Crystal	Space group	Case	Functional	Remark	Result	lab value
Sr2ScSbO6	I4/m	-	GGA-PBE	-	formation energy -2.7 eV per atom	-
InGaNAs	P3m1	+2.4% uniaxial strain along [11-20], other dimensions held	GGA-PBEsol	-	average nearest-neighbour interatomic distance 2.203 Å; shortest As–X distance (X in the first shell) 2.376 Å; longest As–neighbour distance in the first coordination sphere 2.692 Å	-
FeTi2CSn	P4/mmm	-	revPBE	not the ground state	density of states N(E) averaged over approximately EF ± 0.2 eV 0.959 states/eV per atom; near-EF spin polarization -3.88 %; maximum site-projected spin moment 2.147 μB	-
NbW3S7Se	Pm	-2% uniaxial strain along [100]	PBE+D3(BJ)	-	density of states N(E) averaged over approximately EF ± 0.4 eV 0.236 states/eV per atom; strain energy 5.100 meV atom⁻¹; axial stress under uniaxial loading (tensile positive) -4.492 GPa	-
CdZn2Te3	P63mc	-	MACE-MPA-0 (machine-learned potential)	-	lowest zone-centre optic mode frequency (negative when imaginary) 20.18 cm-1	-
Si4Ge3Sn	Cm	+1.6% uniaxial strain along [010]	GFN1-xTB (tight binding)	-	strain energy 1.853 meV atom⁻¹; axial stress under uniaxial loading (tensile positive) 1.514 GPa	-
rhombohedral antimony	-	-	PET-OMat-S (machine-learned potential)	-	V/N 32 Å3/atom	volume = 29.99 Å³/atom (78 K, diffraction)
CdPbO2	P4mm	-	PBE+D3(BJ)	-	crystallographic density Dx 8.229 g/cm3; average nearest-neighbour interatomic distance 2.268 Å; lattice constant a 4.268 Å; average Pb-site bond length (4 nearest neighbors) 2.407 Å	-
CsRbCl2	P4/mmm	-	r²SCAN	-	average electron effective mass 0.37 mₑ	-
Co2NiPt	I4/mmm	-	SevenNet-0 (machine-learned potential)	-	modulus of rigidity (Hill average) 53.11 GPa; VRH Young's modulus 146.4 GPa; C11 233.6 GPa; C12 186.9 GPa; C13 176.0 GPa; C33 263.2 GPa	-
Nb2CrSe4	C2/m	+1% uniaxial strain along [100]	GFN1-xTB (tight binding)	-	density of states N(E) averaged over approximately EF ± 0.2 eV 1.731 states/eV per atom; strain energy 0.625 meV atom⁻¹; axial stress under uniaxial loading (tensile positive) 1.230 GPa	-
ScInN2	P3m1	-1.5% biaxial strain in the (0001) plane	B3LYP	-	computed direct band gap 2.999 eV	-